DFT results

Within HSE06, Rb2TiO3 (space group Cmce) is found to have a computed direct band gap of 5.64 eV.
Within HSE06, Ag2 Hg1 Se3 Sn1 Te1 (space group Cm) is found to have a computed direct band gap of 0.28 eV and a computed E_g (with SOC) of 0.22 eV.
Cu2MgSnTe4 (space group I-42m) was studied in HSE06, where its computed direct band gap equals 0.91 eV.
Mg2Ge3O8 (space group P4332) was studied in HSE06, where its computed direct band gap equals 5.36 eV and its computed E_g (with SOC) equals 5.32 eV.
Within HSE06, Hf1 O4 V1 (space group P2/c) is found to have a computed direct band gap of 2.93 eV, a D_calc of 7.95 g/cm^3 and a signed distance to the hull of all other phases (positive above) of 22 meV atom⁻¹.
Within HSE06, ordered Sr0.5Ca0.5F2 (space group P4/mmm) is found to have a computed direct band gap of 9.16 eV.
Within HSE06, Nd2Be2GeO7 (space group P-421m) (remark: 4f levels left out) is found to have a computed direct band gap of 6.18 eV and a computed E_g (with SOC) of 6.16 eV.
Within r2SCAN+rVV10, LaLuSe3 (space group Cmcm) is found to have a computed direct band gap of 1.25 eV.
Within HSE06, ordered Sn0.5Ge0.25Si0.25 (space group I-42d) is found to have a computed direct band gap of 0.59 eV.
Within HSE06+D3, rock salt magnesium sulfide is found to have a computed direct band gap of 5.28 eV, a D_calc of 2.80 g/cm^3 and a signed distance to the hull of all other phases (positive above) of -847 meV atom⁻¹. Experiment gives it a density of 2.68 g/cm³ (cubic, 298 K).
Ba2Sc2O5 (space group Pbam) was studied in HSE06, where its computed direct band gap equals 4.32 eV and its computed E_g (with SOC) equals 4.17 eV.
Within HSE06, Ca1 F6 Mg2 (space group P-31m) is found to have a computed direct band gap of 9.64 eV.
As1 Se2 Te1 (space group P1) was studied in HSE06, where its computed direct band gap equals 1.02 eV and its computed E_g (with SOC) equals 0.81 eV.
Within HSE06, Ho3 O7 Ta1 (space group C222_1) (remark: 4f levels left out) is found to have a computed direct band gap of 5.40 eV and a computed E_g (with SOC) of 5.08 eV.
In3 O6 V1 (space group R-3) was studied in HSE06, where its computed direct band gap equals 1.76 eV, its D_calc equals 6.62 g/cm^3 and its signed distance to the hull of all other phases (positive above) equals 27 meV atom⁻¹.
Within HSE06, K3 Se3 Sn1 (space group P2_1/c) is found to have a computed direct band gap of 2.54 eV and a computed E_g (with SOC) of 2.51 eV.
Within HSE06, beta-strontium orthosilicate (space group P2_1/c) is found to have a computed direct band gap of 6.37 eV and a computed E_g (with SOC) of 6.34 eV.
Within HSE06+D3, InSiTe3 (space group R-3) is found to have a computed direct band gap of 1.28 eV, a computed E_g (with SOC) of 0.98 eV, a D_calc of 6.03 g/cm^3 and a signed distance to the hull of all other phases (positive above) of -60 meV atom⁻¹.
chalcopyrite CuAlSe2 (space group I-42d) was studied in HSE06, where its computed direct band gap equals 2.28 eV, its D_calc equals 4.70 g/cm^3 and its signed distance to the hull of all other phases (positive above) equals -77 meV atom⁻¹. In experiments on it, the band gap is 2.7 eV and the density is 4.7 g/cm³ (chalcopyrite).
Ba1 Ge1 O6 Te1 (space group P-6c2) was studied in HSE06, where its computed direct band gap equals 5.38 eV, its computed E_g (with SOC) equals 5.05 eV, its D_calc equals 5.48 g/cm^3 and its signed distance to the hull of all other phases (positive above) equals -63 meV atom⁻¹.
RbKZnI4 (space group P21/m) was studied in HSE06, where its computed direct band gap equals 4.20 eV.
Bi1 La3 O6 (space group R-3) was studied in r2SCAN, where its computed direct band gap equals 3.22 eV.
Within HSE06, NaCaAl(PO4)(OH)F2 (space group P21/m) is found to have a computed direct band gap of 7.59 eV.
Ca2SnO4 (calcium orthostannate) (space group Pbam) was studied in HSE06, where its computed direct band gap equals 4.57 eV and its computed E_g (with SOC) equals 4.50 eV. As measured, it has a band gap of 5.05 eV.
Cs3CuS2 (space group R-3c) was studied in HSE06, where its computed direct band gap equals 3.04 eV and its computed E_g (with SOC) equals 3.03 eV.
InSiO3 (space group P-31m) was studied in HSE06, where its computed direct band gap equals 4.35 eV and its computed E_g (with SOC) equals 4.36 eV.
CaF2 (space group Fm-3m) was studied in HSE06, where its computed direct band gap equals 9.72 eV. Measurements on CaF2 (Fm-3m) find a smallest direct gap of 12.1 eV (far-UV reflectance).
LaGeBO5 (space group P31) was studied in HSE06, where its computed direct band gap equals 6.15 eV, its D_calc equals 5.16 g/cm^3 and its signed distance to the hull of all other phases (positive above) equals -12 meV atom⁻¹.
Within r2SCAN+U+rVV10, α-copper(II) iodate is found to have a computed direct band gap of 2.23 eV.
Ba3SrO4 (space group Pm-3m) was studied in HSE06, where its computed direct band gap equals 3.47 eV and its computed E_g (with SOC) equals 3.36 eV.
Ga2 S2 Se1 (space group I4_1md) was studied in HSE06, where its computed direct band gap equals 3.51 eV and its computed E_g (with SOC) equals 3.44 eV.
Within HSE06, CdSb-type zinc monoantimonide is found to have a computed direct band gap of 1.00 eV.